formula & symmetry & experiment & method & result \\
\hline
rhombohedral RuIrF$_{6}$ & R$\bar{3}$ & - & r2SCAN shifted to the HSE06 gap & refractive index n (λ → ∞) 2.10; electronic contribution to the dielectric constant 4.42; index of refraction at 589 nm 2.34; long-wavelength birefringence 0.057; optical anisotropy Δn (589 nm) 0.076; direct absorption edge (α = 1 μm⁻¹) 2.49 eV \\
orthorhombic Ca$_{2}$YPt & Amm2 & - & r²SCAN & CIE 1976 lightness 82; redness (a*) 1; b* 11; colour coordinate C* (CIELAB) 11 \\
CaMn7O12 & Im-3 & CaMn7O12 (rhombohedral quadruple perovskite, R-3): bulk modulus 190 GPa (single crystal, 300 K, high-pressure single-crystal XRD) & r2SCAN+U & d ln M/d ln V 0.34; inverse volume compressibility 199 GPa \\
TaNbSi2P2 & P4mm & - & r²SCAN & shear modulus G 105 GPa; tensile modulus 264 GPa; lateral contraction ratio ν 0.26; density ρ 7.17 g/cm3; inverse volume compressibility 179 GPa; elastic anisotropy (universal index) 0.80 \\
orthorhombic K$_{3}$AgO$_{2}$ & Ibam & - & HSE06 & computed E$_{g}$ 3.11 eV \\
Rb4NaF6 & R-3c & - & r²SCAN & average net Bader charge per Rb atom 0.90 e; average net Bader charge per Na atom 0.89 e; average net Bader charge per F atom -0.75 e \\
monoclinic Sr$_{2}$Co$_{2}$As$_{2}$N & C2/m & - & r²SCAN & worst-axis resistivity scaling figure of merit ρ$_{0}$ × λ 62.2 ×10⁻¹⁶ Ω m² \\
triclinic K$_{7}$Ag$_{3}$O$_{8}$ & P1 & - & r²SCAN & electron effective mass m$_{n}$* (density of states) 12 m_e; electron effective density of states (Nc) at 300 K 1.1e+21 per cm³; energy separation to the next conduction band 0.07 eV; hole effective mass 19 m_e; valence band DOS mass 15 m_e; effective valence band density of states (300 K) 1.4e+21 per cm³ \\
r-boron monosulfide & - & - & GW (G₀W₀@r2SCAN) & computed lowest direct bandgap 4.79 eV; quasiparticle weight at the valence band maximum 0.80; QP renormalization factor Z$_{CBM}$ 0.81 \\
Rb2ZnCl4 & Pnma & - & HSE06 & computed lowest direct bandgap 5.98 eV; bandgap calculated with spin–orbit coupling (SOC) 5.97 eV \\
monoclinic C$_{6}$H$_{10}$Cl$_{4}$CuN$_{8}$ & P2$_{1}$/c & - & r2SCAN+rVV10 & net spin moment 0.03 μB per atom \\
K2In3Br8 & C2/m & - & r2SCAN+rVV10 & E$_{f}$ -1.22 eV per atom \\
CuNiGaF6 & P-31c & - & r2SCAN+U & electric field gradient V$_{zz}$ at Cu -0.02 ×10²¹ V/m²; asymmetry parameter η of the Cu EFG tensor 0.00; size of the Cu NMR quadrupolar coupling C$_{Q}$ 0.105 MHz; highest NQR transition frequency for Cu 0.053 MHz; electric field gradient V$_{zz}$ at Ni 0.38 ×10²¹ V/m²; asymmetry parameter η of the Ni EFG tensor 0.00 \\
monoclinic TiICl$_{3}$ & P2$_{1}$/m & - & r2SCAN+rVV10 & volume 33.3 Å^3/atom \\
monoclinic Sr$_{3}$La$_{3}$Zn$_{2}$RuO$_{12}$ & Cm & - & r²SCAN & mean atomic spin moment of ruthenium including its induced spin density 3 μB \\
triclinic C$_{13}$H$_{11}$FeN$_{2}$O$_{9}$ & P$\bar{1}$ & - & r2SCAN+rVV10 & E$_{f}$ -0.53 eV per atom \\
tetragonal Na$_{2}$BaPbO$_{4}$ & I$\bar{4}$2m & - & r2SCAN shifted to the HSE06 gap & refractive index n (λ → ∞) 1.92; electronic contribution to the dielectric constant 3.68; index of refraction at 589 nm 2.01; long-wavelength birefringence 0.012; optical anisotropy Δn (589 nm) 0.004; Abbe number (ν$_{d}$) 12 \\
monoclinic BaSr$_{2}$WO$_{6}$ & P2$_{1}$/c & - & r²SCAN & stiffness coefficient c$_{46}$ -5.2 GPa \\
TlPb4Sb3O13 & R3m & - & r²SCAN & in-plane (ab) electron effective mass 0.36 m_e; m$_{e}$* along c 0.30 m_e \\
monoclinic K$_{2}$CeEr$_{2}$S$_{6}$ & C2/m & - & r2SCAN+rVV10 & electron effective mass m$_{n}$* (density of states) 36 m_e; electron effective density of states (Nc) at 300 K 5.4e+21 per cm³; energy separation to the next conduction band 0.15 eV; hole effective mass 1.8 m_e; valence band DOS mass 4.1 m_e; effective valence band density of states (300 K) 2.1e+20 per cm³ \\
tetragonal CaMgAl$_{3}$ & I$\bar{4}$m2 & - & r²SCAN & stiffness coefficient c$_{11}$ 95.5 GPa; stiffness coefficient c$_{12}$ 33.7 GPa; stiffness coefficient c$_{13}$ 25.3 GPa; stiffness coefficient c$_{33}$ 134 GPa; stiffness coefficient c$_{44}$ 45.5 GPa; stiffness coefficient c$_{66}$ 36.3 GPa \\
hexagonal NaCr$_{3}$Se$_{3}$ & P6$_{3}$/m & - & r2SCAN shifted to the HSE06 gap & computed onset–gap separation (E$_{onset}$ − E$_{gap}$) 0.01 eV; direct absorption edge (α = 10 μm⁻¹) 1.72 eV; direct absorption coefficient at 589 nm 15 per μm; ideal solar cell efficiency for a 0.5 μm thick absorber with direct absorption only 31.2 % \\
tetragonal Y$_{2}$PdPt$_{2}$ & P4/mbm & - & r²SCAN & N_4d(E$_{F}$) of Y in states/(eV·Y atom) 0.47; N_4d(E$_{F}$) of Pd in states/(eV·Pd atom) 0.23; N_5d(E$_{F}$) of Pt in states/(eV·Pt atom) 0.14 \\
triclinic C$_{12}$H$_{16}$F$_{4}$O$_{4}$ & P$\bar{1}$ & - & r2SCAN+rVV10 & K$_{0}$ 14 GPa \\